Simulation summary

SeTeZn2 (P3m1, no. 156) / DFT-PBE / volume 26.6 Å³ per atom
Hf2ZrO6 (P-3m1) / DFT-PBE / volume 11.0 Å³ per atom
sodium copper oxide NaCuO (I4/mmm, no. 139), (001) biaxial strain, ε = -1.2% / SevenNet-0 (machine-learned potential) / volume 15.3 Å³ per atom [measured: unstrained NaCuO (I4/mmm): volume = 15.27 Å³/atom (diffraction)]
GeSi3W2 (Amm2, no. 38) / AM05 / volume 13.6 Å³ per atom
gold dioxide (AuO2) (Fm-3m, no. 225) / DFT-r2SCAN / volume 11.3 Å³ per atom
sodium cobalt molybdenum oxide Na2CoMo2O8 (P-1, no. 2) / PBE+U / volume 12.4 Å³ per atom
scandium indium gallium nitride ScIn2GaN4 (P3m1, no. 156) / CHGNet 0.3.0 (machine-learned potential) / volume 14.7 Å³ per atom
O3SbTi (Pm-3m, no. 221), 4 GPa / DFT (LDA) / volume 11.4 Å³ per atom
lanthanum lutetium aluminum oxide LaLuAl2O6 (Imm2, no. 44) / DFT (LDA) / volume 10.1 Å³ per atom
magnesium hafnium zirconium oxide Mg2HfZrO6 (Fm-3m, no. 225) / DFT-PBEsol / volume 13.4 Å³ per atom
MoO3 (Cmcm), -1.6% biaxial strain in the (010) plane / rev-vdW-DF2 / volume 12.6 Å³ per atom [measured: unstrained MoO3 (Pnma): volume = 12.69 Å³/atom (diffraction)]
FeCoPtNi (Pm), -0.75% uniaxial strain along [100] / PET-OMat-S (machine-learned potential) / volume 12.4 Å³ per atom